[SevenNet-0 (machine-learned potential)] HgI (mercury iodide) in F4̄3m, no. 216 (remark: doubtful: it includes the strain energy of another functional's geometry): E_form = -0.15 eV/atom [observed: Hg2I2 (I4/mmm): formation enthalpy = -121.3 kJ/mol, or -0.3143 eV/atom (298 K)]
[r2SCAN] Cr-Re compound Cr₃Re₇ in P3m1, no. 156: mass per unit volume = 17.44 g/cm³, mean nearest-neighbour distance = 2.596 Å, length of lattice vector a = 2.739 Å, unit-cell edge length c = 21.38 Å, avg. NN distance at the Cr site (12 neighbors) = 2.635 Å
[SCAN] tetragonal ZrO₂: V/N = 11.3 Å3/atom [observed: volume = 11.16 Å³/atom (diffraction)]
[GFN1-xTB (tight binding)] alpha-Sn in Fd3̄m, no. 227: empirically predicted hardness HV = 2.569 GPa, polycrystalline longitudinal elastic wave velocity vl = 3.773 km/s, speed of sound (shear waves, polycrystal) = 1.724 km/s, elastic-constant Debye temperature TD = 177.8 K [observed: Debye temperature = 210 K (gray, calorimetric, low-temperature limit); Sn (I41/amd): Vickers hardness = 7 kgf/mm² (microhardness), longitudinal speed of sound = 3.3 km/s (isotropic), transverse speed of sound = 1670 m/s (298 K, rolled)]
[r2SCAN+rVV10] W₂MoReSe₈ (tungsten molybdenum rhenium selenide) in P3m1, no. 156: net magnetization = 0.08 μ_B/atom
[PBEsol] Rh-Co-Cu-Ni compound RhCoCuNi in C2, no. 5 (remark: doubtful: it includes the strain energy of another functional's geometry): E_form = 0.13 eV/atom
[PBEsol] HfSSe, sheet: IP = 5.71 eV
[PET-MAD-S 1.6+D3(BJ) (machine-learned potential)] Sc4InAl2GaN8 in P2/m: V/N = 10.4 Å3/atom
[PET-MAD-S 1.6 (machine-learned potential)] Cd₂SnGeO₆ in R3, no. 146, +0.5% equibiaxial strain in (0001): V/N = 11.3 Å3/atom
[GFN1-xTB (tight binding)] Ga₃AlAs₄ (gallium aluminum arsenide) in Amm2, no. 38, uniaxial strain ∥ [001]: -3%: V/N = 23.2 Å3/atom
[PBE] FeVO₄ (iron vanadium oxide) in Cmmm, no. 65 (remark: doubtful: it includes the strain energy of another functional's geometry): E_form = -1.83 eV/atom [observed: FeVO4 (P-1): formation enthalpy = -277.72 kcal/mol (298 K)]
[PBE] HfNb₄N₅ (hafnium niobium nitride) in I4/mmm, no. 139, under 3 GPa pressure: V/N = 10.9 Å3/atom
[PBEsol] MgCu₄O₅ (magnesium copper oxide) in I4̄, no. 82: V/N = 11.2 Å3/atom
[PBE+D3(BJ)] SnGeBi₄S₈, two-dimensional structure (remark: doubtful): E_vac − EF = 6.08 eV
[PBE] HgMgSeTe in R3m, no. 160: bulk modulus K = 38 GPa
[PBEsol] Rh-Cu compound RhCu in Cmmm, no. 65: density of states within about 0.2 eV of the Fermi energy = 1.228 states/eV per atom, average vF = 3.609 10⁵ m/s
[MACE-MPA-0 (machine-learned potential)] SnGe₂SiO₈ in C2/m, no. 12, uniaxial strain ∥ [001]: +0.5%: strain-induced change in total energy = 0.159 meV/atom, uniaxial stress σ (positive in tension) = 1.032 GPa
[PET-OMat-S (machine-learned potential)] TaN (tantalum nitride) in P6₃/mmc, no. 194: E_form = -1.08 eV/atom [observed: TaN (hexagonal): formation enthalpy = -251 kJ/mol (298 K)]
[HSE06+D3(BJ)] Al₂PSb in R3m, no. 160, with the lattice vectors of Al₂AsSb: calculated bandgap = 0.82 eV
[r2SCAN] KNbO3 in Amm2, +3% shear strain between [001] and [010]: calculated direct gap Eg,dir = 3.355 eV
[PET-OMat-S (machine-learned potential)] GaAlSb₂ (gallium aluminum antimonide) in P4̄m2, no. 115: lowest q = 0 optical phonon frequency ν_opt (minus sign if imaginary) = 63.32 cm^-1
[PET-OMAD-S+D3(BJ) (machine-learned potential)] In₂Al₃P₅ (indium aluminum phosphide) in Imm2, no. 44, +1% equibiaxial strain in (100): V/N = 22.0 Å3/atom
[PET-OMat-S (machine-learned potential)] GeHf₂N₄ in Pm, no. 6 (remark: without LO-TO splitting): highest-frequency Γ mode without LO–TO splitting = 854 cm^-1
[r2SCAN] K2BiAsSnS6 in P3, +2% biaxial strain in the (0001) plane: length of lattice vector a = 6.966 Å, unit-cell edge length c = 7.322 Å, mass per unit volume = 3.633 g/cm³, mean nearest-neighbour distance = 2.582 Å, shortest center-to-vertex distance in the As coordination polyhedron = 2.303 Å, distance from As to its farthest first-shell neighbor = 2.303 Å
[HSE06@PBE] Al₂GaAs₃ (aluminum gallium arsenide) in I4̄m2, no. 119, +1% equibiaxial strain in (110): calculated bandgap = 1.91 eV
[LDA] cubic LaAlO3 in Pm-3m, +1.6% biaxial strain in the (001) plane: calculated direct gap Eg,dir = 3.333 eV [observed: unstrained LaAlO3 (R-3c): band gap = 5.6 eV (single crystal, optical measurement)]
[PBE] Sb₂RuFeO₆ in Pmm2, no. 25 (remark: doubtful): mass per unit volume = 6.000 g/cm³, mean nearest-neighbour distance = 1.967 Å, length of lattice vector a = 3.656 Å, lattice parameter b = 7.786 Å, unit-cell edge length c = 4.827 Å, avg. NN distance at the Sb site (8 neighbors) = 2.561 Å
[PBEsol] CoNi₂Si₆ (cobalt nickel silicide) in Immm, no. 71, +3% equibiaxial strain in (001): distance from Si to its farthest first-shell neighbor = 2.371 Å, strain perpendicular to the (001) plane = -2.014 %
[PBE+D3] CdHgSe₂ (cadmium mercury selenide) in P3m1, no. 156, -4.5% equibiaxial strain in (112̄0): V/N = 28.4 Å3/atom
[r2SCAN] Sn₅SSe₄ in Immm, no. 71, with the lattice vectors of Ge₅SSe₄: mean nearest-neighbour distance = 2.768 Å, avg. NN distance at the Sn site (6 neighbors) = 2.787 Å
[PBE+D3(BJ)] CrO3 in Ama2 (remark: doubtful): harmonic mean of the directional hole effective masses = 2.583 m₀
[LDA] WSe₂ (tungsten selenide) in P4₂/mnm, no. 136 (remark: without LO-TO splitting): highest-frequency Γ mode without LO–TO splitting = 297 cm^-1 [observed: WSe2 (P63/mmc): highest zone-centre phonon = 310 cm⁻¹ (resonant Raman scattering)]